Computed values

1. CaGa2 in P63/mmc, +1% biaxial strain in the (0001) plane: GGA-PBEsol N(E) within ~0.2 eV of E_F 0.133 states/eV per atom, ΔE vs. the undeformed cell 1.736 meV per atom, average of the two in-plane principal stresses (tension taken as positive) 1.318 GPa
2. BiSbIBr5, free-standing 2D crystal, in-plane ε_xx = ε_yy = +2.25%: GGA-PBE (remark: doubtful) EA 4.46 eV
3. Al4P2AsSb in P-42m, -3.6% strain along the [110] axis, no transverse cell relaxation: GGA-PBE average nearest-neighbor distance 2.422 Å, min. Al–1NN distance 2.384 Å, maximum first-shell Al–neighbour separation r_max 2.587 Å
4. 2H-Ag, (0001) biaxial strain, ε = -1%: GGA-PBE N(E) within ~0.2 eV of E_F 0.293 states/eV per atom, Fermi-surface average of v_F 13.14 10⁵ m/s, average of the two in-plane principal stresses (tension taken as positive) -1.660 GPa
5. polar orthorhombic HfO2 in Pca21, [010] axis strained uniaxially by -1.6%: GGA-PBEsol wavenumber of the lowest-lying optical phonon at the Brillouin zone centre (negative if imaginary) 126.4 1/cm, ε_∞ (isotropic average) 5.078, zero-frequency electronic refractive index (directional average) 2.253; vs measured: unstrained HfO2 (phase not stated): electronic permittivity = 4 (from refractive index squared), refractive index = 2.08 (at 480 nm)
6. Ge3Si3N8 in R3: PBE+D3 (remark: doubtful: it includes the strain energy of another functional's geometry) formation energy -0.54 eV per atom
7. Li6S2HI in C2: PBEsol+D3 direction-averaged hole mass m_h (harmonic mean) 1.112 m₀
8. InNaPCl in P-6m2: GGA-PBE cell volume per atom 30.9 A^3/atom
9. MgSn2O3 in Cmm2: r2SCAN meta-GGA formation energy -1.76 eV per atom
10. SnSi3C2Ge2 in Cmm2, 7.5 GPa: r2SCAN meta-GGA lattice constant a 6.200 Å, unit cell dimension b 7.598 Å, c lattice constant 5.205 Å, density 5.042 g/cm3, average nearest-neighbor distance 2.044 Å, min. Si–1NN distance 1.872 Å
11. FePtGe2 in P21, +2.4% biaxial strain in the (001) plane, other dimensions held: r2SCAN meta-GGA theoretical band gap 0.00 eV
12. Nb2Ta2C2TeS in Pmm2, [010] axis strained uniaxially by +3%: SCAN N(E) within ~0.2 eV of E_F 0.252 states/eV per atom
13. Cu2Sb in P4/nmm, +1.5% biaxial strain in the (001) plane, other dimensions held: GGA-PBE N(E) within ~0.2 eV of E_F 0.328 states/eV per atom, ΔE vs. the undeformed cell 4.456 meV per atom, average of the two in-plane principal stresses (tension taken as positive) 2.657 GPa
14. Ti2ZrHfO8 in Cmm2, [100] axis strained uniaxially by -1%: GGA-PBEsol (remark: without LO-TO splitting) maximum zone-center phonon frequency (no LO-TO splitting) 800 1/cm
15. double perovskite MoFeCa2O6, (010) biaxial strain, ε = -1.5%: GGA-PBEsol (remark: doubtful) lattice constant a 5.214 Å, unit cell dimension b 5.456 Å, c lattice constant 9.040 Å, density 5.168 g/cm3, average nearest-neighbor distance 1.988 Å, min. O–1NN distance 1.880 Å; vs measured: MoFeCa2O6 (P21/c): b = 5.522 Å (295 K, powder diffraction, on the paper's own axes)
16. rhombohedral Sb in R-3m, (11-20) biaxial strain, ε = +2.25%: GGA-PBE (remark: doubtful) ΔE vs. the undeformed cell 6.109 meV per atom